Calculated properties

GdTa₇O₁₉ [P6̄c2]
functional: r²SCAN
atomic volume: 12 Å³/atom

Bi₂Hg₄TaF₁₂ [P1]
functional: r2SCAN+rVV10
atomic volume: 18 Å³/atom

Na₂HoF₅ [C222]
functional: r²SCAN
atomic volume: 14 Å³/atom

CoCuAl₃ [P4/nmm]
functional: r²SCAN
atomic volume: 14 Å³/atom

Bi12TiO20 [I23]
functional: HSE
atomic volume: 16 Å³/atom
experiment: volume = 16.09 Å³/atom (293 K, diffraction)

ScRh₃O₆ [R3]
functional: r²SCAN
atomic volume: 11 Å³/atom

NiAlGe [F4̄3m]
functional: r²SCAN
atomic volume: 15 Å³/atom

Cu₂BeSiS₄ [P4̄2m]
functional: r²SCAN
atomic volume: 17 Å³/atom

SrAlH₅ [P2₁2₁2₁]
functional: r2SCAN+rVV10
atomic volume: 10 Å³/atom
experiment: SrAlH5 (Pbcm): volume = 10.49 Å³/atom (diffraction)

CuZnSe2 [R3m]
functional: GGA-PBEsol
atomic volume: 21 Å³/atom

Ag₂HgZn₂ [I4/mmm]
functional: r2SCAN+rVV10
atomic volume: 16 Å³/atom

Ba9Cd4Sb8Te [Imm2]
functional: r2SCAN+rVV10
atomic volume: 39 Å³/atom